Simulation summary

At the DFT-LDA level, SbBN2 [P-4m2] (constrained to the AlBN2 lattice) shows a near-Fermi-level density of states (DOS, window half-width ≈ 0.2 eV) of 0.390 states/eV per atom and a mean Fermi speed of 3.831 10⁵ m/s.

At the Hartree-Fock level, ordered InP0.8Sb0.2 [Cm] (uniaxial [100] strain of +2%) shows a strain energy of 4.161 meV per atom and a σ_uniaxial (tensile > 0) of 2.361 GPa.

According to SCAN+rVV10, ordered Sc0.25Ga0.25Al0.5N [P-42m] ((001) in-plane biaxial strain of +1.5%) has a V/N of 11.7 A^3/atom.

At the HLE17 level, ordered Cd0.4Mg0.6S0.4Te0.6 [R3m] shows a theoretical minimum direct energy gap of 1.474 eV.

According to r²SCAN, AgCuAl2S2Te2 [C2] has a formation enthalpy of -0.63 eV/atom.

At the HSE level, Al2GaB2P5 [Cm] (uniaxial [010] strain of +1.5%) shows a unit-cell parameter a of 19.02 Å, a b-axis length of 3.614 Å, a cell parameter along the c axis of 5.036 Å, a mass density of 2.986 g/cc, a mean nearest-neighbour distance of 2.118 Å and a minimum first-shell coordination distance d_min of Ga of 2.311 Å.

According to HSE, Y2TeSeF2 [C2/m] ((010) in-plane biaxial strain of +1%) has a theoretical E_gap of 1.52 eV.

At the r²SCAN level, TiRuRhSn [F-43m] shows a formation enthalpy of -0.63 eV/atom.

At the v2-sregTM level, ZrTiSi [I4/mmm] shows a near-Fermi-level density of states (DOS, window half-width ≈ 0.2 eV) of 0.953 states/eV per atom.

According to r²SCAN, PdAuZn [I4mm] ((001) in-plane biaxial strain of +1.5%) (remark: without LO-TO splitting) has a top zone-centre optical mode of 191 cm^-1.

According to r²SCAN, SnGe4Se4Te [R3m] (+0.75% biaxial strain in the (0001) plane) has a strain energy of 0.696 meV per atom and a ⟨σ∥⟩ (tension positive) of 0.579 GPa.

At the PET-OMAD-S (machine-learned potential) level, ordered AgCdI1.5Cl1.5 [Cm] shows a transverse acoustic velocity vT in polycrystalline form of 0.996 km s⁻¹ and a ΘD (elastic) of 109.0 K.

At the PBE0-1/3+SOC level, BiTeF [P63mc] ((0001) in-plane biaxial strain of -2%) shows a theoretical E_gap of 2.22 eV.

According to HSE, epsilon1-tricopper germanide ((001) in-plane biaxial strain of -0.75%) has a V/N of 12.7 A^3/atom.

At the HSE level, Ba4SbTe2Cl [I4/mmm] shows a V/N of 42.4 A^3/atom.

According to vdW-DF3-opt1, BaScSb [P4/nmm] (remark: doubtful: the average over energy may be far from the value at the Fermi level itself, and can even change the other way) has a near-Fermi-level density of states (DOS, window half-width ≈ 0.4 eV) of 1.371 states/eV per atom.

At the GAM level, PbSnSSe [P2/m] shows a ΘD (elastic) of 219.8 K.

According to BLYP, NbAuLi [Cmme] (under an applied pressure of 12 GPa) has a V/N of 15.1 A^3/atom.

According to r²SCAN, RbSiH2 [C2] ((100) in-plane biaxial strain of -1%) has a total (electronic + ionic) dielectric constant of 5.4.

At the r²SCAN level, Ti4NiPd [Cmmm] (constrained to the Ti4PdAu lattice) (remark: without LO-TO splitting) shows a top zone-centre optical mode of 287 cm^-1.

At the SCAN0 level, ordered InP0.5As0.5 [R3m] shows a theoretical E_gap of 1.51 eV.

According to r²SCAN, ordered Hf0.5Zr0.5Ga [Amm2] has a room-temperature resistivity of 23.7 μΩ·cm.

At the PET-OMat-S (machine-learned potential) level, MgPtPd2 [P4/mmm] ((001) in-plane biaxial strain of +1%) shows a frequency of the lowest Γ-point optical mode (negative values denote imaginary frequencies) of 113.2 cm^-1.

At the HSE level, Ag4CuNCl2 [Immm] shows a theoretical E_gap of 1.08 eV.

According to AM05, CsKLi2ZrSe4 [P2] (remark: doubtful: it includes the strain energy of another functional's geometry) has a formation enthalpy of -1.29 eV/atom.

At the r²SCAN+D3(BJ) level, Ca3CdF4Cl4 [Pm] shows a formation enthalpy of -3.12 eV/atom.

According to GW (G0W0 from HSE06), zincblende magnesium selenide has a theoretical minimum direct energy gap of 4.640 eV. In the lab, MgSe (F-43m) shows a band gap of 4.0 eV (zincblende).

At the HSE level, CaScZn4 [Pmmm] shows a ΘD (elastic) of 335.4 K.

According to SCAN, scandium orthoniobate [C2/m] has a theoretical minimum direct energy gap of 4.136 eV. In the lab, ScNbO4 (P2/c) shows an optical gap of 4.8 eV (from a fit with excitons, not a Tauc plot, at room temperature, by diffuse reflectance, on a powder).

According to r²SCAN, palladium(II) hexafluoropalladate(IV) [R-3c] ([1-100]–[11-20] shear strain: +3.6%) has a mean nearest-neighbour distance of 2.004 Å, a minimum first-shell coordination distance d_min of Pd of 1.998 Å and a longest Pd–neighbour distance in the first coordination sphere of 2.016 Å.

According to r²SCAN+rVV10, TaRhNi4 [F-43m] has a formation enthalpy of -0.29 eV/atom.

According to r²SCAN+SOC, ZrIr7 [Fm-3m] has a formation enthalpy of -0.37 eV/atom.